DFT results

compound  space group  case  observed  theory  remark  result
ZrHfSe$_{2}$Te$_{2}$  Pm, no. 6  uniaxially strained by +2% along [010]  -  LDA  -  calculated band gap 0.0 eV
ZrSiO$_{4}$  Cmmm, no. 65  -  ZrSiO4 (zircon, I41/amd): formation enthalpy = -2023.8 kJ/mol (298 K)  LDA  -  formation energy -3.3 eV per atom
V$_{3}$IrO$_{6}$  R3m, no. 160  +3% (0001) biaxial strain  -  PBE  -  strain normal to the (0001) plane -6.257 %
AlRuLa$_{2}$O$_{6}$  P4/mmm, no. 123  pressurized to 6 GPa  -  rev-vdW-DF2  -  density of states within about 0.2 eV of the Fermi level 0.348 states/eV per atom; spin polarisation near the Fermi level -4.12 %; largest spin moment on one atom 0.127 μB
α-quartz SiO2  P3121  -  volume = 12.54 Å³/atom (diffraction)  PBEsol  -  volume 13 Å³ per atom
VTiZrSi$_{3}$  Amm2, no. 38  [001], [010] shear strain component = +0.75%  -  PET-MAD-S 1.6 (machine-learned potential)  -  energy relative to the unstrained cell 0.261 meV/atom; shear stress 0.684 GPa
SnCoAg$_{2}$  P4/nmm, no. 129  -  -  PBEsol  -  lattice constant a 4.082 Å; lattice constant c 7.668 Å; density 10.22 g/cm³; mean distance to the nearest neighbour 2.687 Å; shortest distance from Co to its first shell of neighbours 2.572 Å; longest distance from Co to its first shell of neighbours 2.887 Å
WTiS$_{3}$Te  P3m1, no. 156  -  -  r2SCAN  -  magnetic moment 0.1 μB per atom
cristobalite-like BPO$_{4}$  -  -1.6% (001) biaxial strain  -  mBJ  -  hole mass (harmonic mean over directions) 5.091 m_e
Ru$_{2}$ReSi  Fm-3m, no. 225  in the unit cell of CrRu$_{2}$Si  -  PBEsol  -  mean distance to the nearest neighbour 2.538 Å; mean distance from the Re site to its 8 nearest neighbours 2.538 Å
SrCaO2  Pnma  -  -  rigid-ion Morse (force field)  -  shear modulus (Hill average) 32.66 GPa; Young's modulus (Hill average) 86.42 GPa; energy relative to the P-6m2 structure -7.52 meV/atom; Poisson's ratio (Hill average) 0.323; longitudinal speed of sound in a polycrystal 5.478 km/s; transverse speed of sound in a polycrystal 2.801 km/s
Pb$_{2}$SSe  R-3m, no. 166  -  -  SevenNet-0 (machine-learned potential)  -  elastic constant C44 33.20 GPa; Poisson's ratio (Hill average) 0.301; longitudinal speed of sound in a polycrystal 3.095 km/s; transverse speed of sound in a polycrystal 1.651 km/s; elastic Debye temperature 179.6 K
NbV$_{3}$NaO$_{9}$  Pmn2$_{1}$, no. 31  -  -  r2SCAN  -  largest spin moment on one atom 1.080 μB
MoV$_{2}$WO$_{10}$  P-4, no. 81  uniaxially strained by -1% along [100]  -  LDA+U  -  magnetic moment 0.1 μB per atom
W2GeSi3  Amm2  +1.5% biaxial strain in the (100) plane  -  PBEsol  -  longest distance from W to its first shell of neighbours 2.751 Å; strain normal to the (100) plane -0.528 %
ZnHg$_{2}$Te$_{3}$  Imm2, no. 44  -0.75% (010) biaxial strain  -  Stillinger-Weber (force field)  without LO-TO splitting  highest zone-center phonon 261 cm⁻¹
AlCNi3  Pm-3m  +4.5% uniaxial strain along [110]  -  SCAN  -  density of states within about 0.2 eV of the Fermi level 0.403 states/eV per atom
ZrHf$_{2}$S$_{6}$  -  nanosheet, +2% in-plane biaxial strain  -  rev-vdW-DF2  -  electron affinity 5.3 eV
cinnabar-type HgSe  P3221  +1.5% biaxial strain in the (0001) plane  -  PBE+D3(BJ)  -  lowest optical phonon at the zone centre (negative if imaginary) 28.81 cm⁻¹
1T-HfS2  P-3m1  -0.8% biaxial strain in the (0001) plane  -  PET-OMat-S+D3(BJ) (machine-learned potential)  -  energy relative to the unstrained cell 1.484 meV/atom; mean in-plane stress, positive in tension -1.438 GPa
LaCeLi2Sn2  P-6m2  on the lattice of LaCeCu2Sn2  -  PBEsol  doubtful  density of states within about 0.4 eV of the Fermi level 1.216 states/eV per atom; spin polarisation near the Fermi level 53.84 %
cubic PbTiO3  Pm-3m  -  -  PBE  -  lowest optical phonon at the zone centre (negative if imaginary) -189.1 cm⁻¹
h-BN  P63/mmc  +1% uniaxial strain along [1-100]  unstrained BN (hexagonal (layered), P63/mmc): a = 2.504, c = 6.661 Å; unstrained BN (hexagonal, P63/mmc): density = 2.28 g/cm³  rev-vdW-DF2  -  lattice constant c 6.551 Å; density 2.288 g/cm³; mean distance to the nearest neighbour 1.452 Å; shortest distance from N to its first shell of neighbours 1.452 Å; longest distance from N to its first shell of neighbours 1.460 Å; mean transverse strain -0.082 %
AsSbSeTe2  -  sheet  -  RPBE+D3  -  electron affinity 4.1 eV
hP12-WB$_{2}$  P6$_{3}$/mmc, no. 194  -2.4% (10-10) biaxial strain  -  PET-OMat-S (machine-learned potential)  -  energy relative to the unstrained cell 25.80 meV/atom; mean in-plane stress, positive in tension -19.14 GPa
PdRuGe  P4/nmm, no. 129  +1.5% (001) biaxial strain  -  AM05  -  calculated band gap 0.0 eV
Sn$_{4}$SSe$_{3}$  P4/mmm, no. 123  -  -  PET-OMat-S (machine-learned potential)  -  volume 27 Å³ per atom
Ga$_{7}$N$_{3}$As$_{3}$Sb  R3m, no. 160  -  -  PBE  -  calculated band gap 0.0 eV
Ga$_{3}$AlAs$_{4}$  Cc, no. 9  -  -  PBE+D3(BJ)  doubtful: it includes the strain energy of another functional's geometry  energy relative to the Cm order with 42% unlike pairs 0.083 meV/atom
WSnS$_{3}$Se  P3m1, no. 156  -  -  rev-vdW-DF2  -  lattice constant a 3.516 Å; lattice constant c 11.93 Å; density 6.210 g/cm³; mean distance to the nearest neighbour 2.529 Å
InAlBi2  R-3m  -  -  MACE-MPA-0 (machine-learned potential)  -  lowest optical phonon at the zone centre (negative if imaginary) 44.25 cm⁻¹
MoLiN$_{2}$  R-3m, no. 166  -  -  LAK  -  density of states within about 0.2 eV of the Fermi level 0.502 states/eV per atom; mean Fermi velocity 3.784 10⁵ m/s